| Compound | Space group | System | Functional | Remark | Result | measured |
|---|---|---|---|---|---|---|
| wurtzite CdS | P63mc | - | r2SCAN meta-GGA | - | volume 25.4 Å^3/atom | volume = 25.12 Å³/atom (diffraction) |
| NiFe | C2/m | (100) surface, 16.2 Å film | MACE-MPA-0 (machine-learned potential) | - | surface formation energy 2.15 J/m^2 | - |
| yttrium scandium indium nitride (Y2ScInN4) | P4mm, #99 | - | DFT (PBEsol) | without LO-TO splitting | highest optical phonon frequency at Γ 606 cm⁻¹ | - |
| ordered Ga0.6In0.4Sb | R3m, #160 | neutral Sb vacancy (site 1 of 5), simulation box of 30 atoms | r2SCAN meta-GGA | - | density of states within about 0.4 eV of the Fermi energy 0.160 states/eV per atom | - |
| hafnium zirconium titanium nitride (HfZrTiN3) | C2, #5 | - | DFT (PBE) | - | lattice parameter a 5.484 angstrom; lattice parameter b 9.502 angstrom; unit-cell edge length c 3.166 angstrom; crystal density 8.862 g/cm³; mean nearest-neighbour (NN) spacing 2.211 angstrom; mean bond length at the Ti site for 6-fold coordination 2.224 angstrom | - |
| wolframite InTaO4 | P2/c | (001) surface, 10.3 Å film | r²SCAN+rVV10 | - | surface formation energy 1.75 J/m^2 | - |
| FeB-type HfSi | Pnma | - | DFT (PBE) | - | formation energy -0.81 eV/atom | formation enthalpy = -34 kcal/mol (298 K, listed as formation energy) |
| LaYO3 | P3m1 | neutral Y vacancy, 30-atom cell, from the pure elements | DFT (PBE) | doubtful: it includes the strain energy of another functional's geometry | ΔE_f 13.15 eV | - |
| C2Si | P3m1 | (11-20) surface, 4.4 Å film | HSE03 | - | calculated VBM–CBM gap 0.39 eV | - |
| CoAl | R-3m | - | DFT-LDA | - | density of states within about 0.2 eV of the Fermi energy 0.971 states/eV per atom; mean Fermi velocity ⟨v_F⟩ 3.342 10⁵ m/s; spin polarisation near the Fermi level -12.40 %; largest single-site spin moment (m_max) 0.516 Bohr magnetons | - |
| InAgOSe | I212121, #24 | - | DFT (PBE) | - | lattice parameter a 5.389 angstrom; lattice parameter b 6.137 angstrom; unit-cell edge length c 10.51 angstrom | - |
| B2 MnNi | - | (1 1 0) surface plane, film thickness 4.1 Å | vdW-DF2 | - | calculated VBM–CBM gap 0.00 eV | bulk MnNi (L1_0, P4/mmm): band gap = 0 eV (a metal, no gap) |